{"formula": "NbRh", "sg": "P21/m", "xc": "HSE06", "theoretical band-gap energy [eV]": 0.00, "measured": "NbRh (L1_0, P4/mmm): band gap = 0 eV (a metal, no gap)"}
{"formula": "HfZn", "sg": "Pm-3m", "xc": "PBEsol", "density of electronic states g(E) within roughly 0.4 eV on either side of the Fermi level [states/eV per atom]": 0.433, "frequency of the highest optical mode at Γ in the computed cell [cm⁻¹]": 218.5}
{"formula": "MnCo2CuN", "sg": "P4/mmm", "xc": "PBEsol", "remark": "without LO-TO splitting", "highest Γ-point phonon frequency [cm⁻¹]": 598}
{"formula": "LaNaOS", "sg": "P4/nmm", "xc": "SevenNet-l3i5 (machine-learned potential)", "remark": "without LO-TO splitting", "highest Γ-point phonon frequency [cm⁻¹]": 470}
{"formula": "Ta3W4Mo", "sg": "Pmm2", "xc": "r2SCAN", "density of electronic states g(E) within roughly 0.2 eV on either side of the Fermi level [states/eV per atom]": 0.771}
{"formula": "Cs2SnHgI6", "sg": "R-3", "xc": "PBEsol", "crystallographic density D_x [g/cm3]": 5.177, "average distance from each atom to its closest neighbor [Å]": 3.194, "cell length a [Å]": 8.514, "lattice parameter c [Å]": 20.64, "average I-site bond length (2 nearest neighbors) [Å]": 3.013}
{"formula": "SnSb2Te4", "sg": "R-3m", "case": "(0001) biaxial strain, ε = +1.2%", "xc": "rVV10", "average volume per atom [Å3/atom]": 34.4, "measured": "unstrained SnSb2Te4 (R-3m): volume = 31.94 Å³/atom (diffraction)"}
{"formula": "D03 Ta3W", "xc": "LDA", "density of electronic states g(E) within roughly 0.2 eV on either side of the Fermi level [states/eV per atom]": 0.986, "mean Fermi speed [10⁵ m/s]": 6.613}